Simulation summary

Calculations on MgGaB4 (P6/mmm) with LDA yield a computed VBM–CBM gap of 0.00 eV.
Calculations on LiAg2PCl6 (R3, no. 146) with HSE yield a computed VBM–CBM gap of 4.42 eV.
Calculations on Pb4SSe2Te (Cmme) with HSE yield a computed VBM–CBM gap of 0.63 eV.
With r²SCAN, we obtain for 4H-SnS2 (P6_3mc, no. 186) (under uniaxial strain of +1% in the [11-20] direction) a computed VBM–CBM gap of 1.64 eV. When unstrained SnS2 (4-layer polytype, P63mc) is measured, the band gap is 2.22 eV (optical absorption).